Simulation summary

Within MACE-MPA-0 (machine-learned potential), ReNbSi [#189] is found to have a cell volume per atom of 15.0 Å^3/atom.
Within PET-OMat-S (machine-learned potential), Li2CN2 [I4/mmm] is found to have a cell volume per atom of 11.9 Å^3/atom. Experimentally, it has a volume of 11.78 Å³/atom (diffraction).
AlLu₃O₆ [#148] was studied in r2SCAN meta-GGA, where its cell volume per atom equals 12.4 Å^3/atom.
V₂TiHfO₈ [#1] was studied in PET-OMat-S (machine-learned potential), where its cell volume per atom equals 11.1 Å^3/atom.
Within DFT-LDA, BNbO₄ [#141] is found to have a cell volume per atom of 8.6 Å^3/atom. Measurements on it find a volume of 8.81 Å³/atom (diffraction).
AlNaKCsH₆ [#216] was studied in r2SCAN meta-GGA, where its cell volume per atom equals 14.5 Å^3/atom.
ZnMgO₂ [#156] was studied in r2SCAN+D3(BJ)-ATM, where its cell volume per atom equals 11.7 Å^3/atom.
Within DFT (PBEsol), Bi₄Nb₃Ta [#5] is found to have a cell volume per atom of 22.8 Å^3/atom.